KSi (P-43n): theory against experiment

Volume: calculated: HSE 31.41 Å³/atom; r²SCAN 31.42 Å³/atom | lab: 31.40 Å³/atom (293 K, diffraction)